First-principles data

Task: estimate the PBEsol result for Y<sub>6</sub>ScAlN<sub>8</sub> [P2/m] (+1.5% strain applied along the [100] axis) (remark: doubtful: the gap is so narrow that the bands may be crossed or inverted).
Answer: calculated band gap 0.1 eV

Q: What does LDA give for Ag<sub>3</sub>In<sub>3</sub>SnSb [Pm] ((010) plane strained biaxially by +1.2%)?
A: The energy relative to the unstrained cell is 1.138 meV/atom and the mean in-plane stress, positive in tension is 0.527 GPa.

Q: What does PBE give for CSi<sub>7</sub> [R3]?
A: The volume is 16 Å³ per atom.

Task: estimate the PET-OMat-S (machine-learned potential) result for copper gallium oxide [P6<sub>3</sub>/mmc] (with the lattice vectors of CuInO<sub>2</sub>).
Answer: lowest optical phonon at the zone centre (negative if imaginary) 47.01 cm⁻¹

Task: estimate the revPBE result for ZnSiSb<sub>2</sub> [R3m] (remark: doubtful: it includes the strain energy of another functional's geometry).
Answer: formation energy 0.1 eV per atom

Q: What does LDA give for KRbGe<sub>2</sub>O<sub>3</sub> [R-3m] (remark: without LO-TO splitting)?
A: The highest zone-center phonon is 733 cm⁻¹.

Task: estimate the r2SCAN+rVV10 result for ε-InSe [P-6m2].
Answer: lowest optical phonon at the zone centre (negative if imaginary) 18.22 cm⁻¹

Q: What does r2SCAN0+D4 give for Li<sub>2</sub>N<sub>2</sub>S<sub>3</sub>O<sub>3</sub> [C2] (-1% strain applied along the [100] axis)?
A: The calculated band gap is 2.0 eV.

Q: What does LDA give for layered Li2MnO3 [C2/m] (at 9 GPa)?
A: The longest distance from Mn to its first shell of neighbours is 1.869 Å and the change in volume is -5.832 %.

Task: estimate the SevenNet-l3i5 (machine-learned potential) result for ZrMoN<sub>2</sub> [R-3m].
Answer: elastic constant C44 91.27 GPa

Task: estimate the LDA result for a freestanding sheet of Ba<sub>2</sub>SnGeSe<sub>4</sub>.
Answer: electron effective mass 0.27 electron masses

Task: estimate the SevenNet-0 (machine-learned potential) result for AuCr<sub>2</sub>GaO<sub>4</sub> [C2/m] ((001) plane strained biaxially by +2%) (remark: not the ground state).
Answer: volume 12 Å³ per atom

Q: What does PET-OMat-S (machine-learned potential) give for VCl [Fm-3m] (remark: not the ground state)?
A: The elastic constant C11 is 93.50 GPa, the elastic constant C12 is 39.70 GPa and the elastic constant C44 is -4.81 GPa.

Task: estimate the PBE+D3(BJ) result for HfVPtTe<sub>6</sub> [P3m1] (+1.5% (0001) biaxial strain, out-of-plane dimension fixed).
Answer: calculated band gap 0.0 eV

Q: What does PBE give for TiSiN2O [P21]?
A: The lowest optical phonon at the zone centre (negative if imaginary) is 149.0 cm⁻¹, the mean electronic relative permittivity is 4.806 and the long-wavelength refractive index (mean over directions) is 2.192.

Q: What does SevenNet-0+D3(BJ) (machine-learned potential) give for WMoS<sub>2</sub>Te<sub>2</sub> [P3m1] ((0001) plane strained biaxially by -0.75%)?
A: The volume is 20 Å³ per atom.

Q: What does r2SCAN give for In<sub>4</sub>Te<sub>2</sub>SeS [P3m1] ((0001) plane strained biaxially by +0.75%)?
A: The hole mass (harmonic mean over directions) is 0.152 m_e.

Q: What does PBE+U give for YAgCr3O8 [P3m1]?
A: The volume is 12 Å³ per atom.

Task: estimate the SCAN result for GeBiSb3Te7 [P3m1] (remark: doubtful: it includes the strain energy of another functional's geometry).
Answer: formation energy -0.1 eV per atom

Task: estimate the MACE-MPA-0 (machine-learned potential) result for CrCuSeTe [P3m1] (+1.6% strain applied along the [0001] axis).
Answer: volume 20 Å³ per atom

Task: estimate the MACE-MPA-0 (machine-learned potential) result for delta2-molybdenum mononitride.
Answer: volume 10 Å³ per atom
Measurements on MoN (P63mc) find a volume of 10.01 Å³/atom (diffraction).

Q: What does LAK give for Pb5CdTe6 [C2/m]?
A: The formation energy is -0.5 eV per atom.

Task: estimate the PBE result for CsNiAs<sub>2</sub>Te<sub>7</sub> [C2].
Answer: mean distance from the Ni site to its 6 nearest neighbours 2.625 Å

Q: What does PBE+D4 give for ordered Mg<sub>0.5</sub>Cd<sub>0.5</sub>S [P3m1]?
A: The volume is 24 Å³ per atom.